{"compound": "vanadium pentoxide", "space_group": "P4122, tetragonal", "method": "HSE06", "V/N [Å³ per atom]": 17.6, "experiment": "V2O5 (Pmmn): volume 12.91 Å³/atom (diffraction)"}
{"compound": "Ba3Sr4Ge13", "space_group": "P21/m", "method": "r2SCAN", "formation energy ΔE_cp relative to the most competing phases [meV atom⁻¹]": 50, "density of states at the Fermi level [per eV per atom]": 0.13}
{"compound": "Au9Ag2Cu22Pd3(001) surface", "space_group": "C2/m, monoclinic", "system": "slab: large", "method": "RPBE", "energy of oxygen adsorption with the revised Perdew–Burke–Ernzerhof (RPBE) functional [eV]": 2.82, "E_ads of OOH (RPBE) [eV]": 4.43, "DFT-RPBE adsorption energy of atomic oxygen minus that of OOH [eV]": -1.61}
{"compound": "BaCN2", "space_group": "R-3m", "method": "r2SCAN+rVV10", "magnetic moment [μB/atom]": 0.00}
{"compound": "Cu2Sr5O8", "space_group": "I4/mmm, tetragonal", "method": "r2SCAN+U", "heat of formation [eV/atom]": -2.30}
{"compound": "hexagonal GST124", "space_group": "R-3m, rhombohedral", "method": "r2SCAN+D4", "ρ_calc [g cm⁻³]": 6.29, "experiment": "density 6.467 g/cm³ (stable, layered, calculated from lattice parameters)"}
{"compound": "Mg14PbCaTe16", "space_group": "Pmm2, orthorhombic", "method": "r2SCAN", "V/N [Å³ per atom]": 35.2}
{"compound": "MoPoO5", "space_group": "P-1, triclinic", "method": "r2SCAN", "heat of formation [eV/atom]": -1.65}
{"compound": "ordered Ge0.25Si0.75", "space_group": "R-3m, rhombohedral", "method": "HSE06", "computed E_g (direct) [eV]": 1.85, "computed band gap including spin-orbit coupling [eV]": 1.00}
{"compound": "In4Au11AgPd20Ti4", "space_group": "P4/mmm, tetragonal", "method": "r2SCAN", "ρ_calc [g cm⁻³]": 13.07, "atomisation energy per atom [eV/atom]": 4.21, "density of states at the Fermi level [per eV per atom]": 0.351}
{"compound": "Bi2BaO4", "space_group": "C2/m, monoclinic", "method": "r2SCAN+U", "shear modulus μ [GPa]": 10, "Young's modulus E [GPa]": 26}
{"compound": "SrMnP2O8", "space_group": "C2/m, monoclinic", "method": "r2SCAN+U", "ρ_calc [g cm⁻³]": 3.76, "formation energy ΔE_cp relative to the most competing phases [meV atom⁻¹]": -14}
{"compound": "Al5BeMg9Cu5Te20", "space_group": "I-4, tetragonal", "method": "derived from HSE06, and from the study of doping limits (r2SCAN+rVV10, against HSE06's band edges)", "separation of the n-type and p-type Fermi-level pinning energies [eV]": 0.64}
{"compound": "Ta3Bi7O18", "space_group": "P1, triclinic", "method": "HSE06", "computed E_g (direct) [eV]": 3.88, "computed band gap including spin-orbit coupling [eV]": 3.32}
{"compound": "WBi14O24", "space_group": "P1, triclinic", "method": "r2SCAN", "magnetic moment [μB/atom]": 0.00}
{"compound": "Li4BaZn", "space_group": "Pmmm", "method": "r2SCAN", "heat of formation [eV/atom]": -0.04}
{"compound": "CaFe15InSi15O48", "space_group": "P1", "method": "r2SCAN+U", "heat of formation [eV/atom]": -2.47}
{"compound": "Hf2LiN3", "space_group": "C2/m, monoclinic", "method": "r2SCAN", "shear modulus μ [GPa]": 142, "Young's modulus E [GPa]": 342}
{"compound": "Ta4TiN5(10-11) surface", "space_group": "P63/mmc, hexagonal", "method": "r2SCAN", "E_surf [J/m^2]": 2.88}
{"compound": "Al8Cu4Dy", "space_group": "I4/mmm, tetragonal", "system": "face: (0 0 1)", "method": "r2SCAN", "weighted surface energy of the Wulff shape [J/m^2]": 1.22, "percentage area of the main crystallographic form in the equilibrium habit [%]": 35, "Wulff shape flatness": 1, "particle elongation (Gibbs–Wulff construction)": 1.05, "equilibrium crystal shape (ECS) sphericity Ψ": 0.95, "E_f of a 5 nm nanoparticle [eV/atom]": -0.201}
{"compound": "B17PN18", "space_group": "P3m1, trigonal", "method": "HSE06+D3", "computed electronic band gap [eV]": 3.99}
{"compound": "GaFe2W2Sb(110) surface", "space_group": "I-42d, tetragonal", "system": "spin-restricted", "method": "r2SCAN+rVV10", "E_surf [J/m^2]": 2.84}
{"compound": "La2Y68Hf3Mo11O144", "space_group": "P-1", "method": "r2SCAN", "V/N [Å³ per atom]": 13.5}
{"compound": "Fe4ScSi2", "space_group": "Pnnm, orthorhombic", "method": "r2SCAN", "computed electronic band gap [eV]": 0.00}
{"compound": "Hf2Te3", "space_group": "P-4m2", "system": "(100) surface", "method": "rev-vdW-DF2", "E_surf [J/m^2]": 0.33}
{"compound": "Al2GaSb3(100) surface", "space_group": "I-4m2, tetragonal", "method": "r2SCAN", "E_surf [J/m^2]": 0.62}
{"compound": "Sc3AlO6", "space_group": "R-3", "method": "r2SCAN+rVV10", "magnetic moment [μB/atom]": 0.00}
{"compound": "BiGa24In8P31", "space_group": "P1, triclinic", "method": "r2SCANh", "heat of formation [eV/atom]": -0.47}
{"compound": "K2NiF4-type barium orthoplumbate", "system": "start: r²SCAN", "method": "G0W0@r2SCAN", "minimum over k of E_c(k) − E_v(k) in r2SCAN-based G0W0 [eV]": 3.28, "minimum direct gap minus fundamental gap from G0W0 on top of r2SCAN [eV]": 0.60}
{"compound": "Al6F19", "space_group": "P1", "system": "(1-10) surface", "method": "r2SCAN", "remark": "may be polar", "E_surf [J/m^2]": 0.88}
{"compound": "Sr2Pb6La4V5S22", "space_group": "P-1", "method": "r2SCAN+rVV10", "heat of formation [eV/atom]": -1.51}
{"compound": "K4BaO(CN2)2", "space_group": "C2/m", "method": "r2SCAN", "heat of formation [eV/atom]": -0.93}